Computed values

Crystal, Space group, Case, Functional, Remark, Result, lab value
TaVTe₄, P2/m, "two-dimensional crystal, 1-layer", LDA (VWN), -, density of states within about 0.2 eV of the Fermi energy 0.663 states/eV per atom; spin polarization around the Fermi energy -5.77 %; maximum local spin moment 0.977 μ_B, -
α-B₆O, -, -, DFT (r2SCAN), -, length of lattice vector a 5.377 angstrom; lattice parameter c 12.28 angstrom; density 2.620 g/cm^3; mean nearest-neighbour (NN) spacing 1.577 angstrom; mean B NN distance 1.591 angstrom, "a = 5.386, c = 12.319 Å (diffraction), density = 2.64 g/cm³ (B4C type, powder)"
Ru, -, "thin (0001)-oriented layer, t ≈ 9 Å, outermost Ru atoms replaced with Rh", DFT-PBE, -, mean nearest-neighbour (NN) spacing 2.631 angstrom; thickness between the outermost atoms 6.357 angstrom; nearest-neighbour separation between a substitutional atom and the host film 2.652 angstrom, -
BaSeO₄, Pnma, -, MACE-MPA-0 (machine-learned potential), -, atomic volume 17 A^3/atom, "volume = 15.63 Å³/atom (293 K, diffraction)"
Y₂C₂IBr, -, two-dimensional crystal, DFT-PBEsol, doubtful, vacuum work function 4.6 eV, -
Ge₃Si₂C₃, P3m1, -, DFT-PBEsol, -, density of states within about 0.4 eV of the Fermi energy 0.193 states/eV per atom, -
TiMo2, P21/m, -, DFT-PBEsol, -, calculated band gap Eg 0.0 eV, -
CsCl-type ZnLa, -, -, PET-MAD-S 1.6 (machine-learned potential), -, bulk elastic modulus 43 GPa, -
SnTiSSe₃, Pm, "two-dimensional crystal, N = 2 layers", DFT (LDA), doubtful, vacuum work function 6.0 eV, -
Nb₃TaP₃N, Pm, -, DFT (r2SCAN), -, density 8.009 g/cm^3; mean nearest-neighbour (NN) spacing 2.415 angstrom; length of lattice vector a 5.627 angstrom; b-axis length 3.242 angstrom; lattice parameter c 6.440 angstrom; lattice parameter β (conventional cell) 90.11 deg, -
Cu₂SeBr(112̄0) surface, R3m, 3.9 Å thick, MACE-MPA-0 (machine-learned potential), -, E_surf 0.2 J m-2, -
TaCu₂LaBa₂O₈, P4/mmm, "Ga_Cu center, sublattice concentration 1/4", DFT-PBEsol, -, length of lattice vector a 3.976 angstrom; lattice parameter c 11.89 angstrom; mean distance between the dopant and its 4 nearest neighbours 1.951 angstrom; relative variation of the volume per atom 0.813 %, -
cuprite-type Ag2O, Pn-3m, "(111) surface, 10.7 Å film", DFT (r2SCAN), -, ionization potential 5.1 eV, -
Zr₃Hf₃C₂N₄, Pm, -, revTPSS, doubtful: it includes the strain energy of another functional's geometry, alloy formation enthalpy from the P21/m parent compounds Hf₃CN₂ and Zr₃CN₂ 4.772 meV/atom, -
ZnGaInO₄, R3m, -, DFT-PBEsol, -, length of lattice vector a 3.313 angstrom; lattice parameter c 25.75 angstrom; density 6.392 g/cm^3; mean nearest-neighbour (NN) spacing 1.982 angstrom; average distance d_avg from Ga to the 5 nearest atoms 1.934 angstrom, "ZnGaInO4 (R-3m): density = 6.1 g/cm³ (single crystal, epitaxial film, X-ray reflectivity)"
AuPd, -, "thin (112̄0)-oriented layer, slab thickness ca. 8 Å, Miller indices {110} in the underlying cubic lattice, Pt substitution at the outermost Pd positions", DFT-PBEsol, -, density of states within about 0.2 eV of the Fermi energy 1.089 states/eV per atom, -
PbSnSe₂, P4/mmm, -, AM05, doubtful: the cell and its end members may not have kept one structure, alloy formation enthalpy from the Fm3̄m parent compounds PbSe and SnSe 7.746 meV/atom, -
rammelsbergite (NiAs2), Pnnm, "(100) surface, 4.7 Å film", DFT-PBEsol, -, vacuum work function 4.8 eV, -
Al₅Co₄Nb₂Ti, Pm, -, DFT-PBEsol, -, density of states within about 0.4 eV of the Fermi energy 0.778 states/eV per atom; alloy formation enthalpy from the Pm parent compounds Ti₃Co₄Al₅ and Nb₃Co₄Al₅ -6.264 meV/atom, -
marcasite FeTe₂(001) surface, Pnnm, 3.8 Å thick, optB88-vdW, doubtful: it includes the strain energy of another functional's geometry, E_surf 0.8 J m-2, -
rutile HfO₂(001) surface, -, 14.6 Å thick, DFT-PBE, -, calculated minimum direct band gap 3.600 eV, "bulk HfO2 (monoclinic, P21/c): smallest direct gap = 5.61 eV (powder, 300 K, diffuse reflectance)"
GaCa(100) surface, Cmcm, 3.9 Å thick, DFT-PBEsol, -, E_surf 0.7 J m-2, -
ZrO₂(010) surface, Pca2₁, 10.2 Å thick, HSE06@PBE, -, calculated band gap Eg 5.0 eV, bulk ZrO2 (phase not stated): band gap = 5.8 eV (indirect)
Ta2O5, Cmmm, "(010) surface, 6.6 Å film", RPBE, -, ionization potential 5.3 eV, -
MnGeCl6, R3, "sheet, 1 layer", DFT (LDA), -, ionization potential 6.1 eV, -
Pt₃Ti, Cmmm, "ε_biaxial = -0.5%, strain plane (110)", DFT-PBEsol, -, length of lattice vector a 5.485 angstrom; b-axis length 5.535 angstrom; lattice parameter c 3.879 angstrom, -
NbZrHfTe₆, Cm, "two-dimensional crystal, 1-layer", PBE+D3(BJ), -, cleavage energy 0.6 J m-2, -
Ge₂Sc₂Te₅, P3̄m1, "neutral Teᵢ center, 36 atoms per supercell", r2SCAN0, -, calculated HOMO-LUMO energy gap ΔEHL 0.971 eV, -
Al₂Ga₃InN₆, P3m1, "Mn_Al center (site 2 of 2), sublattice concentration 1/6", DFT (LDA), doubtful: it includes the strain energy of another functional's geometry, substitution energy E_sub 4.0 eV, -
beta-Ga2O3, C2/m, -, DFT-PBEsol, -, average distance d_avg from Ga to the 4 nearest atoms 1.906 angstrom, -
Ge, P6₃/mmc, -, vdW-DF2, -, density of states within about 0.2 eV of the Fermi energy 0.446 states/eV per atom; average vF 12.10 10⁵ m/s, -
Al₄ZnPt, -, "thin (100)-oriented layer, t ≈ 9 Å, outermost Al atoms replaced with Tl", DFT (LDA), -, vacuum work function 4.3 eV, -